{"compound": "YSi2", "space_group": "P6/mmm", "method": "r2SCAN, from the optical spectrum", "plasma energy of the free electrons [eV]": 7.04}
{"compound": "tetragonal BaCd2Zn4", "space_group": "No. 139", "method": "r2SCAN, from the optical spectrum", "plasma energy of the free electrons [eV]": 4.72}
{"compound": "hexagonal Sr6NiIn2", "space_group": "No. 189", "method": "r2SCAN, from the optical spectrum", "plasma energy of the free electrons [eV]": 1.85}
{"compound": "Na2As", "space_group": "P-62m", "method": "r2SCAN, from the optical spectrum", "plasma energy of the free electrons [eV]": 4.15}
{"compound": "Sr3DyO4", "space_group": "C2/m", "method": "r2SCAN+rVV10, from the optical spectrum", "plasma energy of the free electrons [eV]": 3.91}
{"compound": "orthorhombic GaBi", "space_group": "No. 57", "method": "r2SCAN+rVV10, from the optical spectrum", "plasma energy of the free electrons [eV]": 3.39}
{"compound": "tetragonal Cu2ZnBeTe4", "space_group": "No. 121", "method": "r2SCAN+rVV10, from the optical spectrum", "plasma energy of the free electrons [eV]": 3.74}
{"compound": "orthorhombic Ca2MgPd2", "space_group": "No. 71", "method": "r2SCAN, from the optical spectrum", "plasma energy of the free electrons [eV]": 5.12}
{"compound": "triclinic C17H50Br", "space_group": "No. 1", "system": "wavelength: 633, thickness: 10", "method": "r2SCAN, from the optical spectrum", "plasma energy of the free electrons [eV]": 1.66}
{"compound": "Sr2LaGe3O9", "space_group": "P-3m1", "method": "r2SCAN+rVV10, from the optical spectrum", "plasma energy of the free electrons [eV]": 3.70}
{"compound": "trigonal Zr2CI2", "space_group": "No. 164", "method": "r2SCAN, from the optical spectrum", "plasma energy of the free electrons [eV]": 1.76}
{"compound": "rhombohedral ZrN", "space_group": "No. 166", "method": "r2SCAN+rVV10, from the optical spectrum", "plasma energy of the free electrons [eV]": 4.18, "experiment": "ZrN (Fm-3m): plasma energy = 7.35 eV (film, 295 K, Drude-Lorentz fit to published optical spectra)"}
{"compound": "rhombohedral Y2TeI2", "space_group": "No. 166", "method": "r2SCAN, from the optical spectrum", "plasma energy of the free electrons [eV]": 3.10}
{"compound": "hexagonal Ta5N6", "space_group": "No. 193", "method": "r2SCAN, from the optical spectrum", "plasma energy of the free electrons [eV]": 3.06}
{"compound": "hexagonal MgPtSn", "space_group": "No. 189", "method": "r2SCAN, from the optical spectrum", "plasma energy of the free electrons [eV]": 5.16}
{"compound": "tetragonal Ho8Bi3O8Te", "space_group": "No. 123", "method": "r2SCAN, from the optical spectrum", "plasma energy of the free electrons [eV]": 4.24}
{"compound": "rhombohedral K12MoO6", "space_group": "No. 148", "method": "r2SCAN, from the optical spectrum", "plasma energy of the free electrons [eV]": 1.96}
{"compound": "Mg2ScS3", "space_group": "P-3m1", "method": "r2SCAN+rVV10, from the optical spectrum", "plasma energy of the free electrons [eV]": 2.27}
{"compound": "Pd4Cu2S", "space_group": "P4/mmm", "method": "r2SCAN, from the optical spectrum", "plasma energy of the free electrons [eV]": 3.84}
{"compound": "AlCrZr12N16", "space_group": "P4/mmm", "method": "r2SCAN, from the optical spectrum", "plasma energy of the free electrons [eV]": 5.00}
{"compound": "tetragonal TaNb2N4", "space_group": "No. 139", "system": "wavelength: 633, thickness: 10", "method": "PBEsol, from the optical spectrum", "plasma energy of the free electrons [eV]": 6.44}
{"compound": "Tl3TaS2", "space_group": "P-6m2", "method": "r2SCAN+rVV10, from the optical spectrum", "plasma energy of the free electrons [eV]": 5.62}
{"compound": "rhombohedral NdScTe2", "space_group": "No. 166", "method": "r2SCAN, from the optical spectrum", "plasma energy of the free electrons [eV]": 4.70}
{"compound": "C40 TiSi2", "space_group": "P6222", "method": "r2SCAN, from the optical spectrum", "plasma energy of the free electrons [eV]": 5.02, "experiment": "TiSi2 (Fddd): plasma energy = 4.2 eV (Drude fit to optical constants)"}
{"compound": "tetragonal NiCu3Ga4Al4", "space_group": "No. 121", "method": "r2SCAN, from the optical spectrum", "plasma energy of the free electrons [eV]": 7.93}
{"compound": "Mg5In", "space_group": "Cmcm", "method": "r2SCAN, from the optical spectrum", "plasma energy of the free electrons [eV]": 6.57}
{"compound": "monoclinic RhTe2", "space_group": "No. 12", "method": "r2SCAN, from the optical spectrum", "plasma energy of the free electrons [eV]": 2.30}
{"compound": "AlHf4N5", "space_group": "P3m1", "method": "r2SCAN, from the optical spectrum", "plasma energy of the free electrons [eV]": 4.56}
{"compound": "rhombohedral Li2Ti3N4", "space_group": "No. 166", "method": "r2SCAN, from the optical spectrum", "plasma energy of the free electrons [eV]": 3.42}
{"compound": "tetragonal Cu4SiPS4", "space_group": "No. 82", "method": "r2SCAN, from the optical spectrum", "plasma energy of the free electrons [eV]": 2.09}
{"compound": "tetragonal Ca8MnGe", "space_group": "No. 129", "system": "wavelength: 555, thickness: 10", "method": "r2SCAN, from the optical spectrum", "plasma energy of the free electrons [eV]": 1.40}
{"compound": "tetragonal Al2WCl2", "space_group": "No. 139", "method": "r2SCAN, from the optical spectrum", "plasma energy of the free electrons [eV]": 2.73}